compound  space group  system  lab value  method  remark  result
Fe3N  P6322  +2% biaxial strain in the (11-20) plane, other dimensions held  -  PBEsol  -  average nearest-neighbor distance 1.891 Å; min. Fe–1NN distance 1.887 Å; distance from iron to the furthest atom in its first coordination sphere 1.901 Å
ordered PbS<sub>0.5</sub>Se<sub>0.5</sub>  R-3m, #166  +0.75% isotropic strain within the (0001) plane  -  PBE  -  strain perpendicular to the (0001) plane -0.749 %
ordered Ba<sub>0.5</sub>Sr<sub>0.5</sub>RuO<sub>3</sub>  Amm2, #38  -  -  PBE  -  unit-cell edge length a 7.531 Å; lattice parameter b 3.278 Å; cell length c 10.47 Å; crystal density 6.719 g/cm^3; average nearest-neighbor distance 2.130 Å
4H-ZnS  -  -0.8% isotropic strain within the (10-10) plane  -  Stillinger-Weber (force field)  -  energy difference ΔE with respect to the unstrained lattice 0.810 meV per atom; ⟨σ<sub>∥</sub>⟩ (tension positive) -0.846 GPa
WMoTe4  Pmma  +1% uniaxial strain along [001], other dimensions held  -  rVV10  -  average nearest-neighbor distance 2.768 Å; min. Mo–1NN distance 2.767 Å; distance from molybdenum to the furthest atom in its first coordination sphere 2.777 Å
SnCSi<sub>2</sub>O<sub>8</sub>  C2, #5  -1.5% isotropic strain within the (010) plane  -  PBE+D3(BJ)  -  CBM effective mass 0.65 m_e
ordered Sn<sub>0.25</sub>Si<sub>0.75</sub>C  Amm2, #38  uniaxial strain ∥ [001]: +4.5%  -  r²SCAN  -  calculated minimum direct band gap 1.739 eV
ordered In<sub>0.5</sub>Ga<sub>0.5</sub>Sb  P3m1, #156  -  -  PBEsol  doubtful  C<sub>44</sub> 19.57 GPa; Poisson's ratio ν<sub>H</sub> in the Hill approximation 0.277; empirical Vickers hardness estimate 3.642 GPa; longitudinal wave velocity of the polycrystalline aggregate 3.725 km s⁻¹; transverse sound velocity v<sub>t</sub> of the polycrystalline aggregate 2.070 km s⁻¹; Debye characteristic temperature from elastic data 217.2 K
MgCdSe2  P3m1  -  -  PBEsol  -  average volume per atom 27 Å³/atom
NaMnH<sub>3</sub>  Pm-3m, #221  +1.5% biaxial (111) strain at constant perpendicular cell length  -  PBEsol  not the ground state  calculated band-gap energy 0.3 eV
Cs2AgTaS4  Fddd  -  -  PBEsol  -  hole conductivity effective mass (directional harmonic mean) 1.663 m_e
Al<sub>4</sub>HfZrC<sub>5</sub>  R3m, #160  +1.6% isotropic strain within the (0001) plane  -  PBE  -  unit-cell edge length a 3.394 Å; cell length c 40.78 Å; crystal density 5.358 g/cm^3; average nearest-neighbor distance 2.106 Å; min. Al–1NN distance 1.947 Å; distance from aluminum to the furthest atom in its first coordination sphere 2.173 Å
Hf<sub>2</sub>Ag  I4/mmm, #139  at 1.5 gigapascals  -  PBEsol  -  minimum optical phonon frequency ω<sub>min</sub> at the Γ point (imaginary modes negative) 112.1 cm⁻¹
MgCd<sub>2</sub>Se<sub>3</sub>  P3m1, #156  ordered, space group P3m1, 17% unlike pairs  -  HSE06  doubtful: it includes the strain energy of another functional's geometry  energy relative to the P3m1 ordering with 33% unlike pairs -0.232 meV per atom
CdSnO<sub>3</sub>  C2/m, #12  -2% isotropic strain within the (010) plane  -  MACE-MPA-0 (machine-learned potential)  -  average volume per atom 14 Å³/atom
β-tin Si  -  -  Si (Fd-3m): volume = 20.02 Å³/atom (300 K, diffraction)  PBEsol  -  average volume per atom 15 Å³/atom
Ni<sub>2</sub>Pd  P-6m2, #187  -  -  SevenNet-l3i5 (machine-learned potential)  -  bulk modulus B<sub>0</sub> 195 GPa
Cs<sub>4</sub>PdNiSb<sub>4</sub>  C2/m, #12  -  -  PET-OMat-S (machine-learned potential)  -  minimum optical phonon frequency ω<sub>min</sub> at the Γ point (imaginary modes negative) 24.33 cm⁻¹
rock-salt TiN  Fm-3m  +2% biaxial strain in the (001) plane  -  PET-MAD-S 1.6 (machine-learned potential)  without LO-TO splitting  highest optical phonon frequency at Γ 551 cm⁻¹
ordered FeGe<sub>0.25</sub>Si<sub>0.75</sub>  R3, #146  +2% isotropic strain within the (0001) plane  -  PBE  -  N(E<sub>F</sub>) 0.852 states/eV per atom; DOS spin polarization near E<sub>F</sub> -65.57 %; largest on-site spin moment 1.099 Bohr magnetons; energy difference ΔE with respect to the unstrained lattice 10.04 meV per atom; ⟨σ<sub>∥</sub>⟩ (tension positive) 6.988 GPa
ordered Ba<sub>0.5</sub>Sr<sub>0.5</sub>TiO<sub>3</sub>  Pm, #6  uniaxial strain ∥ [100]: +1.5%  -  rigid-ion Morse (force field)  doubtful  average volume per atom 13 Å³/atom
AuInTeSe  R3m, #160  lattice fixed to that of AuBiTeSe  -  revPBE  -  calculated band-gap energy 0.0 eV
rock salt ScBi  Fm-3m, #225  -  -  optB88-vdW  -  density of states within about 0.2 eV of the Fermi energy 0.183 states/eV per atom; Fermi-surface average of v<sub>F</sub> 5.841 10⁵ m/s; G<sub>H</sub> 34.23 GPa; Young's modulus (Voigt–Reuss–Hill average) 86.68 GPa; C<sub>11</sub> 140.6 GPa; C<sub>12</sub> 22.44 GPa
MgPbO<sub>3</sub>  R3c, #161  at 5 gigapascals  -  HSE06  -  calculated band-gap energy 2.2 eV